Computed values

When BaSrRuO4 in I4mm, #107 is calculated with PBEsol (remark: doubtful), the largest atomic spin magnetic moment is 0.339 Bohr magnetons.

We ran PBEsol on ErNi2B2C in I4/mmm, #139 and found that its largest atomic spin magnetic moment is 2.543 Bohr magnetons.

When CuFePt2F12 in P-1, #2 is calculated with r²SCAN, the largest atomic spin magnetic moment is 3.904 Bohr magnetons.

We ran PBEsol on low-temperature 2H-barium manganite (uniaxially strained by +1% along [0001], zero transverse strain) and found that its largest atomic spin magnetic moment is 2.713 Bohr magnetons, its E(ε) − E(0) is 0.731 meV atom⁻¹ and its applied uniaxial stress (σ > 0 for tension) is 2.067 GPa. When BaMnO3 (P63cm) is measured, the ordered moment is 1.31 μB (for Mn, at 1.7 K, by neutron diffraction, on a powder).

When La2Cu2V3O10 in I4/mmm, #139 is calculated with PBE+U, the largest atomic spin magnetic moment is 1.090 Bohr magnetons.

When Li5VP2O9 in I4/mcm is calculated with PBE, the largest atomic spin magnetic moment is 1.840 Bohr magnetons.

We ran PBEsol on cubic perovskite strontium ferrate(IV) (AFM, alternating (001) planes) and found that its largest atomic spin magnetic moment is 2.783 Bohr magnetons and its energy relative to the ferromagnetically initialized state is 99.17 meV per Fe atom. When SrFeO3 (Pm-3m) is measured, the ordered moment is 2.96 μB (for Fe, at 2 K, by neutron diffraction, on a single crystal).

We ran PBE+U on SrSb2Fe2O7 in R32, #155 and found that its largest atomic spin magnetic moment is 4.170 Bohr magnetons.

We ran PBE+U on Sr2YV3O9 in P1, #1 and found that its largest atomic spin magnetic moment is 1.800 Bohr magnetons.

We ran PBEsol on nickel orthotellurate (Ni3TeO6) in R3, #146 (-2% (0001) biaxial strain) and found that its largest atomic spin magnetic moment is 1.442 Bohr magnetons, its E(ε) − E(0) is 8.035 meV atom⁻¹ and its average in-plane stress (σxx + σyy)/2 (tensile > 0) is -6.064 GPa. Experimentally, unstrained Ni3TeO6 (R3) has an ordered moment of 2.03 μB (for Ni, neutron powder diffraction).

We ran PBE on h-LuFeO3 in P63cm, #185 and found that its largest atomic spin magnetic moment is 3.518 Bohr magnetons. As measured, it has an ordered moment of 2.84 μB (for Fe, at 6 K, by neutron diffraction, on a bulk sol-gel sample).

We ran LDA (VWN)+U on Li2CoCl4 in Cmmm, #65 and found that its largest atomic spin magnetic moment is 2.638 Bohr magnetons. Experimentally, it has an ordered moment of 2.1 μB (for Co, 1.5 K, zero-field neutron powder diffraction).